## Ag5PS4Cl2 (Amm2)
PBEsol results
cell volume per atom: 20.5 Å³/atom
lab value: volume = 21.53 Å³/atom (diffraction)

## Pb3ZrTi2O9 (Pm), +0.75% biaxial strain in the (001) plane
PBEsol results
remark: doubtful
harmonic mean of the directional hole effective masses: 0.524 m_e

## Pb2CuO2Cl2 (I4/mmm)
rev-vdW-DF2 results
density: 7.585 g cm⁻³
average nearest-neighbor distance ⟨d_NN⟩: 2.436 Å
length of lattice vector a: 3.984 Å
lattice parameter c: 16.02 Å
average nearest-neighbor distance at the 4-coordinate Pb site: 2.637 Å

## CaSrTi2O6 (P4/mmm), using the CaSrSn2O6 cell parameters
PBE results
calculated minimum direct band gap: 1.791 eV

## InGaSe2, sheet
HSE06@PBE results
calculated minimum direct band gap: 2.196 eV

## WNbS4 (P-6m2)
LDA results
formation enthalpy: -1.18 eV atom⁻¹

## WIrO6 (P4/mmm), -1% equibiaxial strain in (100)
PET-MAD-S 1.6 (machine-learned potential) results
cell volume per atom: 13.3 Å³/atom

## IrCo2Ni (P3m1)
PBE results
magnetic moment per atom: 1.11 μ_B/atom

## YTaO4 (P21), +2.25% shear deformation between [001] and [010]
PBEsol results
electron effective mass m*: 1.39 m_e

## Hf4PdCd (C2/m), -3% uniaxial strain along [010]
PBE results
largest Cd–ligand distance in the first coordination shell: 3.247 Å
mean ε_trans: 0.994 %

## RbYOTe (Pmm2), -1.5% equibiaxial strain in (001)
PBEsol results
largest Y–ligand distance in the first coordination shell: 2.131 Å
strain perpendicular to the (001) plane: 2.184 %

## Tm4Ho8Ni5Sb (Immm)
PBE results
length of lattice vector a: 9.271 Å
lattice constant b: 9.485 Å
lattice parameter c: 9.800 Å

## NbCo (Pm-3m), +0.5% uniaxial strain along [111]
PBEsol results
length of lattice vector a: 3.036 Å
density: 9.011 g cm⁻³
average nearest-neighbor distance ⟨d_NN⟩: 2.625 Å
minimum distance from Nb to its nearest neighbors: 2.625 Å
largest Nb–ligand distance in the first coordination shell: 2.641 Å
mean ε_trans: -0.190 %

## PbZnSnSe4 (I-4)
rev-vdW-DF2 results
electron effective mass m*: 0.66 m_e

## PtCu3Sn4 (P2/m), +2% biaxial strain in the (010) plane
LDA results
cell volume per atom: 18.7 Å³/atom

## Zr2NbN3 (Immm), +1.2% biaxial strain in the (001) plane
PBE results
largest Nb–ligand distance in the first coordination shell: 2.292 Å
strain perpendicular to the (001) plane: -0.957 %

## Nb2VSi6 (C222)
r2SCAN results
density of states within about 0.2 eV of the Fermi energy: 0.404 states/eV per atom

## GaAl2 (I4/mmm), [100] axis strained uniaxially by -0.8%
PBEsol results
remark: doubtful: the k-mesh, or the interpolation on it, may be too coarse
cell volume per atom: 16.6 Å³/atom

## TlBiCl4 (Cmmm)
PET-OMAD-S (machine-learned potential) results
remark: without LO-TO splitting
ω_max(Γ): 252 cm⁻¹

## ordered Ge0.9Si0.1 (I-4m2), +3.6% shear deformation between [001] and [100]
PBEsol results
calculated band-gap energy: 0.00 eV

## YPbAsI2 (P-6m2), using the YPbPI2 cell parameters
rVV10 results
average nearest-neighbor distance ⟨d_NN⟩: 3.054 Å
average nearest-neighbor distance at the 3-coordinate As site: 2.619 Å

## fcc Ta
PBE results
density of states within about 0.2 eV of the Fermi energy: 1.197 states/eV per atom
average electron speed at the Fermi level: 5.710 10⁵ m/s

## tetragonal BaTiO3 (P4mm), +1% biaxial strain in the (100) plane
PBE0 results
calculated minimum direct band gap: 4.556 eV
lab value: unstrained BaTiO3 (tetragonal, P4mm): smallest direct gap = 3.05 eV (single crystal, 298 K, from k^2 extrapolation, optical absorption edge)

## gamma-GaSe
LDA results
cell volume per atom: 23.4 Å³/atom
lab value: GaSe (P63/mmc): volume = 24.24 Å³/atom (diffraction)